## BiTeCl (bismuth telluride chloride) [P3m1]
r²SCAN+rVV10 results
energy of formation: -0.72 eV per atom
measured: BiTeCl (P63mc): formation enthalpy = -165.2 kJ/mol (298 K, from decomposition vapour pressure data)

## Zn2Cs2S3 [C2/m]
r²SCAN+rVV10 results
energy of formation: -1.17 eV per atom

## TaHf4N4 [I4/m]
r2SCAN results
energy of formation: -1.63 eV per atom

## CaY5Te6 [C2/m]
r²SCAN+rVV10 results
energy of formation: -1.60 eV per atom

## AgPd9Fe2 [P4/mmm]
r2SCAN results
energy of formation: -0.12 eV per atom

## PaRb3Te4 [Cmmm]
r²SCAN+rVV10 results
energy of formation: -1.19 eV per atom

## TiLu2O5 [C2/c]
r2SCAN results
energy of formation: -3.63 eV per atom

## ZnGa5Al [P4/mmm]
r2SCAN results
energy of formation: 0.12 eV per atom

## Rb2KScH6 [Fm-3m]
r2SCAN results
energy of formation: -0.38 eV per atom

## Pd3Ba4 [I-43d]
r2SCAN results
energy of formation: -0.51 eV per atom

## VAg2RbBr8 [P-1]
r²SCAN+rVV10 results
energy of formation: -0.86 eV per atom

## Zn3CoZr2 [R-3m]
r2SCAN results
energy of formation: -0.29 eV per atom